Simulation summary

Compound; Symmetry; System; lab value; Functional; Calculated band gap [eV]
BaTiO3 (barium metatitanate); Amm2, #38; under uniaxial strain of -0.75% in the [001] direction; unstrained BaTiO3 (tetragonal, P4mm): band gap = 3.3 eV; HSE06; 3.45
ordered GaTe0.5Se0.25S0.25; -; ultrathin sheet; -; HSE06@PBE; 1.64
TiSn3S4Se4; C2/m; +2.4% uniaxial strain along [001]; -; r2SCAN; 0.41
rutile GeO2; P42/mnm; -; band gap = 4.68 eV (rutile, 10 K, optical absorption); LDA; 1.14
HfO2 (hafnium(IV) oxide); -; ultrathin sheet; -; HSEsol; 6.49
Li8TiO6; R-3, #148; at p = 9 GPa; -; PBEsol; 3.54
TiO2 (titanium(IV) oxide); P42/nmc, #137; -; TiO2 (anatase, I41/amd): band gap = 3.2 eV; HSE06; 4.03
LuSiGeNbO8; I-4m2, #119; in the unit cell of LaSiGeNbO8; -; HSE06+D3(BJ); 4.29
NiIn2; P-3m1, #164; -; -; PBEsol; 0.00
Y2NAs; P3m1, #156; in the unit cell of La2NAs; -; PBE0; 1.97
Zr3Mn; Cmmm; on the lattice of Ti3Mn; -; PBEsol; 0.00
NaMn2InTe4; I-42m, #121; under uniaxial strain of +1.5% in the [110] direction; -; r2SCAN; 1.66